{"formula": "MoW3Se4Te4", "sg": "Pmm2", "xc": "PET-MAD-S 1.6+D3(BJ) (machine-learned potential)", "formation energy per atom [eV atom⁻¹]": -0.38}
{"formula": "B2 AlPt", "sg": "Pm-3m", "xc": "r2SCAN", "V/N [A^3/atom]": 14.4}
{"formula": "NiCdGe2O4", "sg": "Cm", "case": "using the CdSnGe2O4 cell parameters", "xc": "PBE", "magnetic moment [μB/atom]": 0.25}
{"formula": "Ge3Si7", "sg": "R3m", "case": "+1.6% isotropic strain within the (010) plane", "xc": "Tersoff (force field)", "V/N [A^3/atom]": 21.2}
{"formula": "In2Ni3Sb2", "sg": "Cm", "case": "+1.5% isotropic strain within the (010) plane", "xc": "PET-OMat-S (machine-learned potential)", "V/N [A^3/atom]": 18.4}
{"formula": "Mn3NiLi2O8", "sg": "R-3m", "case": "+1% isotropic strain within the (0001) plane", "lab value": "LiNi0.5Mn1.5O4 (P4332): ordered moment 2.8 μB (for Mn, at 5 K, by neutron diffraction, on a powder)", "xc": "LDA+U", "remark": "not the ground state", "maximum site-projected spin moment [Bohr magnetons]": 3.102}
{"formula": "Si2CSn", "sg": "Pmm2", "xc": "PBEsol", "remark": "without LO-TO splitting", "highest optical phonon frequency at Γ [cm^-1]": 742}
{"formula": "In2PSb", "sg": "R3m", "case": "[0001] axis strained uniaxially by +0.75%", "xc": "PBEsol", "V/N [A^3/atom]": 29.7}